Simulation summary

In the lab, ZnO (P63mc) at ambient pressure shows a volume of 11.90 Å³/atom (293 K, diffraction). When rock-salt ZnO [No. 225] (at 12 GPa) is calculated with PET-OMAD-S (machine-learned potential), the volume per atom is 9.2 Å3/atom. When B3N2P [I-4m2] is calculated with PET-OMAD-S (machine-learned potential), the volume per atom is 7.6 Å3/atom.